- InAl5As6 (P3m1), +3.6% [1-100]/[11-20] shear strain: AM05 theoretical E_g^dir 0.977 eV
- CdZnTe2 (P3m1): r2SCAN theoretical E_g^dir 1.214 eV
- cubic BaZrO3, uniaxially strained by +2.4% along [001]: GW (G0W0 from LDA) theoretical E_g^dir 5.024 eV; vs measured: unstrained BaZrO3 (cubic perovskite, Pm-3m): smallest direct gap = 4.89 eV (UV-visible transmittance)
- 1T-SnSe2 (P-3m1): PBE0@PBE theoretical E_g^dir 2.070 eV; vs measured: smallest direct gap = 1.62 eV (CdI2 type (C6), direct transition, optical absorption)
- CaCl2 (Fm-3m): PBE0@PBE theoretical E_g^dir 7.176 eV; vs measured: CaCl2 (Pnnm): band gap = 10.5 eV (single crystal, XPS and quantum yield)
- zinc-blende AlP (F-43m), uniaxially strained by -1.5% along [001]: PBEsol theoretical E_g^dir 3.107 eV; vs measured: unstrained AlP (F-43m): smallest direct gap = 3.6 eV (298 K)
- 8H-SiC (P6_3mc), -0.8% (0001) biaxial strain: HSE06@PBE theoretical E_g^dir 3.883 eV; vs measured: unstrained SiC (3C, F-43m): smallest direct gap = 6.0 eV (298 K)
- GaN, lattice fixed to that of AlN: GW (G0W0 from PBE) theoretical E_g^dir 3.442 eV; vs measured: unstrained GaN (P63mc): band gap = 3.4 eV (bulk)
- Ta3NbN4O4 (Cm), (001) in-plane biaxial strain of +3%, no out-of-plane cell relaxation: HSE06@PBE theoretical E_g^dir 3.402 eV
- cubic PbHfO3 (Pm-3m): PBEsol+U theoretical E_g^dir 2.388 eV; vs measured: PbHfO3 (perovskite, Pbam): band gap = 3.4 eV (optical measurement)
- Cd5ZnS5Se (P31m): PBEsol+D3(BJ) theoretical E_g^dir 0.958 eV
- HfSnS4, isolated sheet, lattice fixed to that of TiSnS4: HSE06 theoretical E_g^dir 1.887 eV
- Na2CdSnSe4 (C2/m): HSE06 theoretical E_g^dir 1.078 eV
- alpha-Si3N4 (P31c), -1.5% uniaxial strain along [11-20]: GFN1-xTB (tight binding) theoretical E_g^dir 4.845 eV; vs measured: unstrained Si3N4 (P31c): optical gap = 5.6 eV (powder, diffuse reflectance edge)
- SnO2 (C2): PBEsol theoretical E_g^dir 2.364 eV; vs measured: SnO2 (P42/mnm): band gap = 3.5 eV (n-type electrode)
- WMoTe4, isolated sheet, strained +1.6% along both in-plane axes: HSE06 theoretical E_g^dir 1.390 eV